Formula & Space group & Case & Method & Remark & Result & experiment \\
\hline
YSc5N6 & P4/mmm & - & PET-OMat-S+D3(BJ) (machine-learned potential) & - & heat of formation -2.06 eV atom⁻¹ & - \\
rubidium tetrafluoroferrate(III) & P4/mmm & (001) in-plane biaxial strain of +1% & DFT-r2SCAN & - & a 3.921 Å; c lattice constant 6.378 Å; ρ 3.679 g/cm3; average distance from each atom to its closest neighbor 2.104 Å; shortest center-to-vertex distance in the Rb coordination polyhedron 3.067 Å; maximum first-shell bond length around rubidium 3.067 Å & - \\
rubidium fluoride & Fm-3m & - & PBE+D4 & - & compression modulus 26 GPa & bulk modulus = 27.7 GPa (295 K, average of room-temperature measurements in Landolt-Börnstein) \\
AlBN2 & Cmm2 & - & PET-OMAD-S (machine-learned potential) & doubtful: it includes the strain energy of another functional's geometry & heat of formation -0.85 eV atom⁻¹ & - \\